formula; space group; case; measured; functional; remark; result
Ru2Ni; I4/mmm; -; -; GGA-PBEsol; -; average volume per atom 12 Å³/atom
SnSi3; P-4m2; -3% uniaxial strain along [100]; -; r²SCAN; -; "elastic strain energy 9.456 meV/atom; tension-positive uniaxial stress -4.396 GPa"
HfVPtS6; P3m1; constrained to the HfNbPtS6 lattice; -; GGA-PBEsol; -; net spin moment 0.1 μB/atom
Hf2S3Se; Pm; -2.25% biaxial (100) strain at constant perpendicular cell length; -; CAM-B3LYP; -; computed bandgap energy 3.8 eV
AuAgSn4; P2/m; -; -; HSE; -; density of states within about 0.2 eV of the Fermi energy 0.388 states/eV per atom
L21 ScCo2Sn; -; pressure: 5 GPa; ScCo2Sn (Fm-3m) at ambient pressure: ordered moment 0.55 μB (for Co, magnetization at 5 K); HISS; -; "density of states within about 0.2 eV of the Fermi energy 0.356 states/eV per atom; spin polarisation near the Fermi level -50.28 %; maximum atom-resolved spin moment 1.826 μ_B"
BaSb2O4; R-3m; -; -; SevenNet-0+D3(BJ) (machine-learned potential); -; heat of formation -1.8 eV per atom
Mg2CdO3; P-3m1; -0.8% biaxial strain in the (10-10) plane; -; r²SCAN; -; "unit-cell edge length c 7.649 Å; D_calc 5.545 g cm⁻³; average nearest-neighbor distance ⟨dNN⟩ 2.142 Å; minimum distance from Cd to its nearest neighbors 2.322 Å; maximum first-shell Cd–neighbour separation r_max 2.330 Å; strain perpendicular to the (10-10) plane 0.538 %"
In4PSb3; P-4m2; -; -; GGA-PBEsol; -; "C44 28.08 GPa; polycrystalline Poisson's ratio ν (Hill average) 0.302; estimated Vickers hardness (empirical correlation) 3.261 GPa; longitudinal acoustic velocity (polycrystalline average) 3.709 km/s; polycrystalline transverse sound velocity 1.977 km/s; θD from elastic constants 206.8 K"
W3Te5Se; Cm; constrained to the W3Te5S lattice; -; HSE; -; computed bandgap energy 1.4 eV
ZrSn3S6Se2; R-3m; -; -; GGA-PBEsol; doubtful; directionally averaged hole effective mass (harmonic mean) 0.797 m_e
Bi2Te5; C2/m; -; -; rVV10; -; density of states within about 0.2 eV of the Fermi energy 0.219 states/eV per atom
SbS2; C2/m; +0.5% (001) biaxial strain; -; HSE06+D3(BJ); -; lowest q = 0 optical phonon frequency ν_opt (minus sign if imaginary) 35.68 cm^-1
NbSnS2Se2; P-3m1; -; -; PBEsol+DMFT; -; "long-time d-shell moment in the paramagnet (maximum over sites) 0.241 μ_B; instantaneous d-shell moment (maximum over sites) 1.721 μ_B; quasiparticle mass renormalization 1.177"
Zn3In2Se6; R3; -; -; GW (G0W0@HSE06); -; computed bandgap energy 2.2 eV
Sn3SSe5; R3; +2.4% [1-100]/[11-20] shear strain; unstrained Sn3SSe5 (alloy, P-3m1): optical gap 1.41 eV (300 K, piezoreflectance); LDA; -; computed bandgap energy 0.5 eV